SnCuO2 (P4mm) by SevenNet-l3i5 (machine-learned potential) (remark: doubtful: it includes the strain energy of another functional's geometry) => ΔHf -0.85 eV atom⁻¹
Ta (Im-3m) by LDA => atomic volume 17.3 Å^3/atom [measured: volume 18.01 Å³/atom (diffraction)]
zinc-blende SiGe, biaxial ε∥ = +1.2%, (110) plane by PBEsol => atomic volume 21.6 Å^3/atom
InGaAl2N4 (I-4), under uniaxial strain of +1.2% in the [100] direction by r2SCAN+D3(BJ)-ATM => strain energy 0.878 meV atom⁻¹, uniaxial tensile stress (negative in compression) 2.038 GPa
Cd5S3Se2 (R3m), biaxial ε∥ = -1%, (11-20) plane by PBEsol => atomic volume 25.8 Å^3/atom
Ge2N2O (Cmc2_1) by PBEsol => effective mass of electrons 0.32 m₀
Fe2PtNi (Pmmm), biaxial ε∥ = +4.5%, (010) plane by PBEsol => density of states within about 0.2 eV of the Fermi energy 0.802 states/eV per atom, mean Fermi velocity ⟨vF⟩ 3.197 10⁵ m/s, DOS spin polarization near EF -60.37 %, largest atomic spin magnetic moment 2.780 μB, strain energy 37.84 meV atom⁻¹, mean in-plane stress σ∥ (positive = tensile) 9.550 GPa
α-strontium disilicide by optB88-vdW (remark: without LO-TO splitting) => ω_max(Γ) 399 cm^-1
Al3PAs2 (I-4m2) by PBE => direction-averaged hole mass mh (harmonic mean) 0.268 m₀, Voigt–Reuss–Hill shear modulus 42.16 GPa, Young's modulus (Voigt–Reuss–Hill average) 105.9 GPa, elastic constant C11 136.6 GPa, elastic constant C12 27.55 GPa
TaInO2 (P-6m2) by r2SCAN+rVV10 (remark: doubtful) => mean Fermi velocity ⟨vF⟩ 4.302 10⁵ m/s
KAlF4 (I-4m2) by LDA => bulk modulus 36 GPa
SnZrO3 (P4mm) by mBJ => calculated direct band gap 2.897 eV